Simulation summary

crystal & symmetry & case & method & remark & result & measured \\
\hline
silver & Fm-3m & (001) biaxial strain, ε = -0.75% & revPBE & doubtful & near-Fermi-level density of states (DOS, window half-width ≈ 0.2 eV) 0.272 states/eV per atom & - \\
AlB2-type NbB2 & P6/mmm & at 8 GPa & PBEsol & - & elastic modulus C13 221.7 GPa; elastic modulus C33 508.9 GPa; elastic modulus C44 263.1 GPa; Poisson's ratio νH in the Hill approximation 0.213; vL (polycrystal) 9.541 km/s; speed of sound (shear waves, polycrystal) 5.759 km/s & - \\
rhombohedral potassium niobate & - & (0001) biaxial strain, ε = -0.75% & PBEsol & without LO-TO splitting & highest Γ-point phonon frequency 576 cm^-1 & unstrained KNbO3 (R3m): highest zone-centre phonon 600 cm⁻¹ (A1(TO) frequency) \\
sodium oxide & Fm-3m & at 7.5 GPa & PET-OMAD-S (machine-learned potential) & - & volume per atom 13 Å3/atom & Na2O (Fm-3m) at ambient pressure: volume 14.25 Å³/atom (diffraction) \\
intermetallic Nb3Ag & Pm-3m & keeping the W3Ag lattice & PBE+SOC & - & theoretical E_gap 0.0 eV & unstrained Nb3Ag (phase not stated): band gap 0 eV (a metal, no gap) \\
Na3Li3Sb2 & P-6m2 & - & PET-OMAD-S (machine-learned potential) & - & formation energy from the elements -0.5 eV per atom & - \\
zincite (zinc oxide) & - & (0001) biaxial strain, ε = -1% & PET-MAD-S 1.6 (machine-learned potential) & - & elastic strain energy 1.664 meV per atom; ⟨σ∥⟩ (tension positive) -2.275 GPa & - \\
face-centered cubic lithium & - & - & PBEsol & - & unit cell dimension a 4.326 Å; density 0.570 g cm⁻³; mean nearest-neighbour distance 3.059 Å & a = 4.4 Å (fcc), density 0.5445 g/cm³ (ccp, 78 K) \\
fluorite-type cobalt disilicide & - & at 8 GPa & r²SCAN & - & volume per atom 12 Å3/atom & CoSi2 (Fm-3m) at ambient pressure: volume 12.87 Å³/atom (diffraction) \\
zinc silicon nitride & R-3m & (0001) biaxial strain, ε = -1.6% & PBE & - & theoretical E_gap 2.4 eV & - \\
SnPb2S2Se & I4/mmm & - & PET-OMAD-S (machine-learned potential) & - & Voigt–Reuss–Hill shear modulus 23.74 GPa; Hill-averaged Young's modulus 61.92 GPa; elastic modulus C11 84.58 GPa; elastic modulus C12 60.96 GPa; elastic modulus C13 11.50 GPa; elastic modulus C33 136.4 GPa & - \\
intermetallic RuPtAgTi & F-43m & - & AM05 & - & volume per atom 15 Å3/atom & - \\
lanthanum indium germanide LaInGe & P63/mmc & - & PET-OMAD-S (machine-learned potential) & without LO-TO splitting & highest Γ-point phonon frequency 217 cm^-1 & - \\
zinc-blende CdTe & F-43m & - & PBEsol & - & Voigt–Reuss–Hill shear modulus 14.09 GPa; Hill-averaged Young's modulus 37.99 GPa; elastic modulus C11 53.10 GPa; elastic modulus C12 36.03 GPa; elastic modulus C44 19.71 GPa & shear modulus 14.2 GPa, Young's modulus 37 GPa (zincblende), C11 56.2 GPa (zinc blende, 77 K), C12 37.4 GPa (zinc blende, 298 K), C44 19.6 GPa (zincblende, 77 K) \\
hcp Mg & P63/mmc & - & PBEsol & - & Debye temperature (elastic) 394.2 K & Debye temperature 400 K (calorimetric, low-temperature limit) \\
cubic magnesium germanide & - & - & PBEsol & without LO-TO splitting & highest Γ-point phonon frequency 254 cm^-1 & - \\